Q: What does DFT (PBEsol) give for Cu2HfK2S4 in C2/m?
A: The volume is 19.9 Å³ per atom.

Task: estimate the DFT (r2SCAN) result for CdLi4N2 in C2/m.
Answer: volume 11.0 Å³ per atom

Task: estimate the DFT (PBEsol) result for lithium ruthenate in Immm (remark: doubtful).
Answer: volume 8.5 Å³ per atom

Task: estimate the DFT (r2SCAN) result for Mo2Co in I4/mcm.
Answer: volume 13.8 Å³ per atom

Task: estimate the DFT-LDA result for Sc5MnPd4 in P4/mmm (no spin).
Answer: volume 16.3 Å³ per atom

Task: estimate the PET-OMat-S (machine-learned potential) result for 3R-CuLaO2.
Answer: volume 18.3 Å³ per atom
When it is measured, the volume is 18.10 Å³/atom (diffraction).

Task: estimate the PET-MAD-S 1.6 (machine-learned potential) result for BiCu6SbSe8 in Amm2.
Answer: volume 23.2 Å³ per atom

Task: estimate the DFT (PBEsol) result for beta-silicon nitride (-0.8% uniaxial deformation along [0001]).
Answer: volume 10.4 Å³ per atom
As measured, unstrained Si3N4 (P63/m) has a volume of 10.40 Å³/atom (295 K, diffraction).